Simulation summary

[r2SCAN+rVV10] MgIn2S4 (space group Imma): bulk elastic modulus = 77 GPa
[RPBE] chalcopyrite copper gallium telluride: bulk elastic modulus = 41 GPa; vs measured: bulk modulus 44 GPa (chalcopyrite)
[r2SCAN+D3] α-tungsten monoboride: bulk elastic modulus = 370 GPa; vs measured: bulk modulus 381 GPa (powder, radial X-ray diffraction in a diamond anvil cell to 36 GPa)
[rVV10] aluminum nitride (AlN): bulk elastic modulus = 190 GPa; vs measured: bulk modulus 211 GPa (wurtzite)
[HSE06+D3] cobalt disulfide (CoS₂) (space group Pa3̄) (remark: near a switch in D3): bulk elastic modulus = 103 GPa; vs measured: bulk modulus 118.3 GPa (cattierite, single crystal, isothermal, linear P-V fit to 3.6 GPa, static compression)
[DFT-LDA] marcasite-type iron diselenide: bulk elastic modulus = 149 GPa; vs measured: bulk modulus 114.1 GPa (marcasite type (ferroselite), single crystal, 298 K, third-order Birch-Murnaghan fit, pressure derivative fixed at 4.6, X-ray diffraction under pressure)
[BEEF-vdW] Os₄CeP₁₂ (space group Im3̄): bulk elastic modulus = 170 GPa; vs measured: bulk modulus 150 GPa (filled skutterudite, LaFe4P12 type, x-ray diffraction)
[BEEF-vdW] Ti2InC (space group P63/mmc): bulk elastic modulus = 125 GPa; vs measured: bulk modulus 148 GPa (MAX phase)
[r2SCAN meta-GGA] Tl2SeO4 (space group Pnma): bulk elastic modulus = 25 GPa
[vdW-DF2, Reuss's bound, as under hydrostatic pressure] sanmartinite (zinc tungstate): bulk elastic modulus = 116 GPa; vs measured: bulk modulus 153 GPa (ultrasonic velocities)
[rev-vdW-DF2] YAB (YAB): bulk elastic modulus = 193 GPa
[rVV10] monoclinic zirconia: bulk elastic modulus = 182 GPa; vs measured: bulk modulus 187 GPa (single crystal, average of single-crystal elastic constants from Brillouin scattering)
[DFT (PBEsol)] W₅B₂₁ (space group P6₃/m): bulk elastic modulus = 295 GPa
[r2SCAN+D3] chalcopyrite cadmium tin arsenide: bulk elastic modulus = 58 GPa
[vdW-DF-cx] Be4Si2O7(OH)2 (space group Cmc21): bulk elastic modulus = 67 GPa; vs measured: bulk modulus 72 GPa (bertrandite, high-pressure X-ray diffraction)
[BEEF-vdW, Reuss's bound, as under hydrostatic pressure] Mn3O4 (space group I41/amd): bulk elastic modulus = 105 GPa; vs measured: bulk modulus 132.6 GPa (synchrotron X-ray diffraction to 7.2 GPa)
[optB86b-vdW] CeRu4Sb12 (space group Im-3): bulk elastic modulus = 100 GPa; vs measured: bulk modulus 96.6 GPa (filled skutterudite, single crystal, 4.2 K, ultrasonic phase comparison)
[optB88-vdW, under hydrostatic pressure] scheelite-type BaWO4 (space group I41/a): bulk elastic modulus = 63 GPa; vs measured: bulk modulus 57 GPa
[rVV10] tistarite (titanium(III) oxide): bulk elastic modulus = 215 GPa; vs measured: bulk modulus 208 GPa
[PBE0] skutterudite rhodium triarsenide: bulk elastic modulus = 136 GPa; vs measured: bulk modulus 130 GPa (skutterudite)
[PBE0] CaTi2O4-type magnesium chromite: bulk elastic modulus = 206 GPa; vs measured: bulk modulus 185.4 GPa (with its pressure derivative fixed at 4, by x-ray diffraction under pressure)
[optB88-vdW] eulytine (bismuth orthosilicate): bulk elastic modulus = 68 GPa
[BEEF-vdW] AlTa₄C₃ (space group P6₃/mmc): bulk elastic modulus = 240 GPa; vs measured: bulk modulus 261 GPa (high-pressure X-ray diffraction)
[RPBE] Re2P (space group Pnma): bulk elastic modulus = 289 GPa; vs measured: bulk modulus 304 GPa (powder)
[BEEF-vdW] zinc-blende aluminum phosphide: bulk elastic modulus = 84 GPa; vs measured: bulk modulus 95 GPa
[revPBE+D3] K2Hg(CN)4 (space group Fd-3m): bulk elastic modulus = 13 GPa
[vdW-DF2] V₄GaS₈ (space group F4̄3m): bulk elastic modulus = 64 GPa; vs measured: bulk modulus 116.3 GPa (single crystal, 295 K, single-crystal synchrotron X-ray diffraction in a diamond anvil cell)
[optB86b-vdW] layered perovskite distrontium ruthenate (space group I4/mmm): bulk elastic modulus = 146 GPa
[PET-MAD, Reuss's bound at 300 K, on a structure that the potential relaxed and DFT didn't] Nb₂CAs MAX phase: bulk elastic modulus = 183 GPa; vs measured: bulk modulus 224 GPa (295 K, synchrotron X-ray diffraction in a diamond anvil cell to 41 GPa)
[revPBE+D3] Fe₇C₃ (space group Pnma): bulk elastic modulus = 265 GPa; vs measured: Fe7C3 (phase not stated): bulk modulus 186 GPa (300 K, ferromagnetic, powder X-ray diffraction)
[revPBE] sodium bromate (NaBrO₃) (space group P2₁3): bulk elastic modulus = 17 GPa; vs measured: bulk modulus 29.71 GPa (cubic, single crystal, 300 K, Hill average of single-crystal constants, adiabatic, ultrasonic pulse)
[PBE+D3] γ-CuBr (space group F-43m): bulk elastic modulus = 51 GPa; vs measured: bulk modulus 36.6 GPa (powder, high-pressure neutron diffraction)